Computed values

Calculations on Pt2Ni2Ga3Al3 (Pm) with LDA (remark: doubtful: it includes the strain energy of another functional's geometry) yield a heat of formation of -0.66 eV per atom.
With GGA-PBEsol, we obtain for eulytite (Bi4Si3O12) (+1.6% strain along [001], no Poisson relaxation) a strain energy of 1.275 meV atom⁻¹ and an axial stress under uniaxial loading (tensile positive) of 2.164 GPa.
Calculations on PbZnTe2 (P-4m2) with GW (G0W0 from PBE) yield a calculated energy gap of 0.69 eV.
With AM05, we obtain for Pt3Pd3Sb2 (I-4m2, #119) a calculated energy gap of 0.00 eV.
With PBE+U, we obtain for elpasolite K2LiFeF6 a highest spin magnetic moment among all atomic sites of 4.410 μ_B.
Calculations on Cr (Im-3m, #229) with GGA-PBEsol (remark: doubtful) yield an elastic constant C44 of 106.4 GPa, a Poisson's ratio (Voigt–Reuss–Hill average) of 0.296, a longitudinal wave speed cL in a polycrystal of 7.713 km s⁻¹, an aggregate shear-wave velocity VS of 4.154 km s⁻¹ and a Debye temperature from elastic wave velocities of 617.3 K. In experiments on it, the C44 is 99 GPa (bcc, 298 K), the Poisson's ratio is 0.209 (polycrystal), the longitudinal speed of sound is 6.608 km/s (polycrystal, 293 K), the transverse speed of sound is 3980 m/s (A2 (bcc), 323 K) and the Debye temperature is 630 K (low-temperature value).
Calculations on rutile TiO2 (P42/mnm) with MS2 yield a calculated direct band gap of 2.212 eV. In the lab, TiO2 (P42/mnm) shows a smallest direct gap of 3.2 eV (rutile).
With RPBE, we obtain for HfNbV2O8 (C2/m) (+1.2% biaxial strain in the (100) plane) a net spin moment of 0.25 μ_B/atom.
With GGA-PBEsol, we obtain for Sr2TiCrO6 (P4/mmm, #123) (same cell size and shape as Sr2ZrCrO6) a net spin moment of 0.20 μ_B/atom.
Calculations on CoPd2Ni3 (C2, #5) with MACE-MPA-0 (machine-learned potential) yield a mean atomic volume of 12.6 Å^3/atom.
With r²SCAN, we obtain for Li2NbVF6 (R3, #146) (applied [0001]–[11-20] shear of +1.12%) (remark: doubtful) a directional harmonic mean hole mass ⟨1/mh*⟩⁻¹ of 3.006 m_0.
With GGA-PBEsol, we obtain for SrAlSiH (P3m1, #156) (same cell size and shape as SrAlGeH) a bulk elastic modulus of 50 GPa.
Calculations on Ni2NCl (P-4m2) with LDA yield a mean atomic volume of 11.9 Å^3/atom.
With PBE+D4, we obtain for Ga2AlAs3 (P3m1, #156) (ε_biax = -1.6% in the (10-10) plane) a strain energy of 5.465 meV atom⁻¹ and an average in-plane stress (tensile positive) of -2.447 GPa.
Calculations on CuMnO2 (P4/mmm, #123) (under an applied pressure of 4.5 GPa) with GGA-PBE yield a D(E) averaged from about 0.4 eV below to about 0.4 eV above EF of 0.407 states/eV per atom and a highest spin magnetic moment among all atomic sites of 4.090 μ_B. In the lab, CuMnO2 (triclinic, magnetically ordered, P-1) at ambient pressure shows an ordered moment of 3.05 μB (powder, for Mn, earlier neutron diffraction).
With GGA-PBEsol, we obtain for kotoite (Mg3B2O6) (ε_biax = -1.5% in the (010) plane) a mean atomic volume of 9.1 Å^3/atom. Experiment gives unstrained Mg3B2O6 (Pnnm) a volume of 9.29 Å³/atom (diffraction).